Calculations on NbIO6 (#149) with r²SCAN+rVV10 yield a calculated density of 4.49 g/cm³, a decomposition energy ΔEd (compound minus competing phases) of 194 meV atom⁻¹ and an E_coh of 4.39 eV/atom.
Calculations on AuAlS2 (#122) with r2SCAN yield a formation enthalpy of -0.7 eV/atom.
Calculations on CaAlGeH (#156) with r²SCAN+rVV10 yield a calculated density of 3.33 g/cm³ and an E_coh of 3.65 eV/atom.
With RPBE, we obtain for the (100) surface plane of Ni7B2 (#15) a RPBE adsorption energy of C of 1.01 eV, a RPBE adsorption energy of O of -0.32 eV and a RPBE adsorption energy of C relative to that of O of 1.33 eV.
Calculations on Ru: the Ru(0001) surface with 1 C and 3 O added, structure 015be8 with our DFT code (PBEsol) yield a total energy change from the initial state of 0.15 eV.
With r2SCAN, we obtain for TbRu2Si2 (#139) (remark: 4f moments left out) a net magnetic moment μ of 0.0 Bohr magnetons per atom.
With r²SCAN+rVV10, we obtain for TlScS2 (#164) a calculated density of 5.62 g/cm³, a decomposition energy ΔEd (compound minus competing phases) of 34 meV atom⁻¹ and an E_coh of 4.75 eV/atom.
Calculations on TiGeSe (#129) with r²SCAN+rVV10 yield a mean atomic volume of 17 A^3/atom.
Calculations on Ho2Ni2Al (Immm) with r2SCAN yield a formation enthalpy of -0.6 eV/atom.
With r²SCAN+rVV10, we obtain for CeThO4 (#123) a net magnetic moment μ of 0.0 Bohr magnetons per atom.
With r2SCAN, we obtain for Gd3Y2Pt2Pb (#42) a calculated density of 9.69 g/cm³, a decomposition energy ΔEd (compound minus competing phases) of 8 meV atom⁻¹, an E_coh of 5.24 eV/atom and a density of states at the Fermi level of 0.84 per eV per atom.
Calculations on BAs:Be (N_Be = 10^19 cm⁻³, T_growth = 900 °C, anion share = 0.7) with our DFT code (r²SCAN) (remark: in holes, at the solubility limit) yield a log10 of the doping limit in cm⁻³ of 19.52.
Experimentally, HgAl2Te4 (I-4) has a density of 5.81 g/cm³ (defect chalcopyrite (uncertain)). Calculations on HgAl2Te4 (#82) with HSE06+D3 yield a theoretical smallest direct gap of 2.04 eV, a calculated density of 5.95 g/cm³ and a decomposition energy ΔEd (compound minus competing phases) of -34 meV atom⁻¹.
As measured, LuPO4 (I41/amd) has a volume of 11.44 Å³/atom (298 K, diffraction). With r2SCAN, we obtain for zircon-type LuPO4 (I41/amd) a mean atomic volume of 11 A^3/atom.
Calculations on the Na–O complex in AlN with HSE06 with charge correction, and PBE+U band edges corrected to HSE06 yield a defect level (VBM = 0) of 1.634 eV.
Calculations on Cd(IO3)2 (cadmium iodate) (#43) with r²SCAN+rVV10 yield a formation enthalpy of -0.6 eV/atom.
With r²SCAN+rVV10, we obtain for orthorhombic cadmium diphosphide a net magnetic moment μ of 0.0 Bohr magnetons per atom.
Calculations on the Tl knock-out event in GaSb at −1% lattice strain with VASP (LDA) yield a threshold displacement energy of 8.82 eV, a minimum electron kinetic energy for displacement (E_min) of 538 keV, a Frenkel pair formation energy of 2.98 eV and an Ea (return) of 0.678 eV.
Calculations on Al3GaAs4 on GaAs (ε = −1.2%) with cation-first stacking with our DFT code (LDA) (remark: positive if it keeps its carrier in the second material) yield a valence-band offset ΔEv of 0.389 eV and a CBO of 0.288 eV.
When VP (P63/mmc) is measured, the volume is 13.62 Å³/atom (diffraction). Calculations on NiAs-type vanadium phosphide (nonmagnetic calculation) with r2SCAN yield a mean atomic volume of 13 A^3/atom.
With r2SCAN, we obtain for AcPdSi3 (I4mm) a theoretical electronic band gap of 0.0 eV.
Calculations on RbTl(IO3)2 (#160) with r2SCAN yield a self-trapping energy EST of a hole of 0.63 eV and a self-trapped hole level depth of 2.00 eV.
Calculations on Y2Os2I (P-6m2) with r2SCAN yield a mean atomic volume of 27 A^3/atom.
Calculations on the (101) surface of NdNi2Sb2 (P4/nmm) with r2SCAN (remark: on (101), next to Nd and Ni) yield an adsorption energy ΔE_ads of CH4 dissociated into neighboring fragments, calculated with r2SCAN of -0.43 eV.